Calculated properties

CsKPtC<sub>2</sub> in P3m1 by N12 -> volume 27 Å³ per atom
Ti<sub>2</sub>NbAlC<sub>2</sub> in P3m1 by MACE-MPA-0 (machine-learned potential) -> bulk modulus 164 GPa
In2Te5 in I4/m, -4.5% biaxial strain in the (001) plane, other dimensions held by DFT (PBEsol) (remark: doubtful) -> static dielectric constant 31
Ag<sub>2</sub>AlBTe<sub>2</sub>Se<sub>2</sub> in C2 by r2SCAN meta-GGA -> electron effective mass 0.17 electron masses
CuAg<sub>3</sub> in Pm-3m, same cell size and shape as PdAg<sub>3</sub> by r2SCAN meta-GGA -> mean distance to the nearest neighbour 2.863 Å, mean distance from the Cu site to its 12 nearest neighbours 2.863 Å
BaMgBiF in P4/nmm, -1% biaxial strain in the (001) plane by DFT (PBEsol) -> energy relative to the unstrained cell 1.093 meV/atom, mean in-plane stress, positive in tension -0.680 GPa
MnCo<sub>4</sub>Ga<sub>3</sub> in R-3m by SCAN+rVV10 -> density of states within about 0.2 eV of the Fermi level 0.540 states/eV per atom, spin polarisation near the Fermi level 22.12 %, largest spin moment on one atom 3.331 μB
Zr2Ni2Sn in Cmmm by r2SCAN meta-GGA -> density of states within about 0.2 eV of the Fermi level 0.578 states/eV per atom, shear modulus (Hill average) 61.15 GPa, Young's modulus (Hill average) 158.3 GPa, Poisson's ratio (Hill average) 0.295, longitudinal speed of sound in a polycrystal 5.151 km/s, transverse speed of sound in a polycrystal 2.779 km/s
MnTe<sub>2</sub> in P-3m1 by DFT-LDA (remark: doubtful) -> volume 23 Å³ per atom; vs measured: MnTe2 (Pa-3): volume 27.89 Å³/atom (diffraction)
YScPd<sub>2</sub> in Fm-3m, same cell size and shape as YScCu<sub>2</sub> by r2SCAN meta-GGA (remark: without LO-TO splitting) -> highest zone-center phonon 217 cm⁻¹
Ag<sub>2</sub>CdSiTe<sub>4</sub> in I-42m by r2SCAN meta-GGA -> formation energy -0.2 eV per atom
Ca8CdPd3 in P422 by MACE-MPA-0 (machine-learned potential) -> volume 30 Å³ per atom
Sc<sub>2</sub>Mn<sub>3</sub>Ir in R-3m by PBEsol+SOC (remark: doubtful) -> magnetic moment 0.2 μB per atom
CdSbP in C2 by DFT (PBEsol) (remark: doubtful: the gap is so narrow that the bands may be crossed or inverted) -> computed band gap 0.1 eV
Ag<sub>2</sub>PbCl<sub>4</sub> in C2/m, same cell size and shape as Ag<sub>2</sub>PbBr<sub>4</sub> by r2SCAN meta-GGA (remark: without LO-TO splitting) -> highest zone-center phonon 206 cm⁻¹
Y<sub>6</sub>BiO<sub>12</sub> in R-3, uniaxial [0001] strain of -1.6% by HSE06 hybrid DFT -> density of states within about 0.4 eV of the Fermi level 0.464 states/eV per atom, energy relative to the unstrained cell 2.438 meV/atom, uniaxial stress, positive in tension -3.540 GPa
Pt<sub>6</sub>Al<sub>2</sub>B in Fm-3m by WC -> density of states within about 0.2 eV of the Fermi level 0.471 states/eV per atom
Mg<sub>2</sub>Sc in Fd-3m by r2SCAN meta-GGA -> volume 23 Å³ per atom
MnPd<sub>5</sub> in Cmmm by vdW-DF-C09 (remark: doubtful: it includes the strain energy of another functional's geometry) -> formation energy -0.1 eV per atom
LaYCu<sub>2</sub>Si<sub>2</sub> in P-3m1 by DFT (PBEsol) -> resistivity times mean free path, ρλ (in the basal plane) 23.72 10⁻¹⁶ Ω m², resistivity times mean free path, ρλ (along c) 40.48 10⁻¹⁶ Ω m², Poisson's ratio (Hill average) 0.249, longitudinal speed of sound in a polycrystal 5.439 km/s, transverse speed of sound in a polycrystal 3.144 km/s, elastic Debye temperature 387.6 K
HfFe<sub>4</sub>Pd in F-43m by r2SCAN meta-GGA -> volume 14 Å³ per atom
CaSc<sub>2</sub>Ni<sub>3</sub> in P4/mmm by HSE06 hybrid DFT -> density of states within about 0.2 eV of the Fermi level 0.542 states/eV per atom
BaSnO<sub>3</sub> in C2/m by r2SCAN meta-GGA (remark: doubtful: it includes the strain energy of another functional's geometry) -> formation energy -2.3 eV per atom
ordered Mg<sub>0.25</sub>Zn<sub>0.75</sub>F<sub>2</sub> in Immm by r²SCAN+D4 -> electron effective mass 0.48 electron masses
CsSnF<sub>2</sub>Br in Cm, +1.5% strain along the [010] axis, no transverse cell relaxation by DFT (PBEsol) -> static dielectric constant 13
Zn5S2SeTe2 in R3m by Stillinger-Weber (force field) -> bulk modulus 95 GPa
TiAlCo<sub>4</sub> in F-43m by DFT (PBEsol) -> lowest optical phonon at the zone centre (negative if imaginary) 66.29 cm⁻¹
KBaBi in F-43m by PET-MAD-S 1.6 (machine-learned potential) -> shear modulus (Hill average) 10.20 GPa, Young's modulus (Hill average) 25.88 GPa, elastic constant C11 36.72 GPa, elastic constant C12 9.57 GPa, elastic constant C44 8.42 GPa, highest zone-centre vibration of the computed cell 112.3 cm⁻¹
Mg3Zn2Se5 in I-4m2, +1% uniaxial strain along [110] by r2SCAN meta-GGA -> volume 25 Å³ per atom
Sc<sub>3</sub>Ir<sub>2</sub>Ag in P4/mmm by MS-PBEl -> volume 18 Å³ per atom
GaAlNAs in P3m1, at 3 GPa by DFT-LDA -> density of states within about 0.2 eV of the Fermi level 0.139 states/eV per atom
ScZnPO in P4/nmm by DFT (PBEsol) (remark: without LO-TO splitting) -> highest zone-center phonon 540 cm⁻¹